Simulation summary

compound & space group & case & measured & method & remark & result \\
\hline
Mg$_{6}$SSe$_{4}$Te & P3m1, trigonal & - & - & AM05 & doubtful: it includes the strain energy of another functional's geometry & formation energy -1.12 eV/atom \\
InGaAl2P4 & Cm & -4.5% biaxial strain in the (001) plane & - & PET-OMat-S (machine-learned potential) & - & cell volume per atom 20.9 Å³/atom \\
rock-salt ScP & Fm-3m, cubic & - & volume 18.74 Å³/atom (diffraction) & PBE & - & cell volume per atom 18.8 Å³/atom \\
ZrSSe & - & freestanding sheet & - & HSE06@PBE & - & computed smallest valence-to-conduction band gap at the same k-point 1.569 eV \\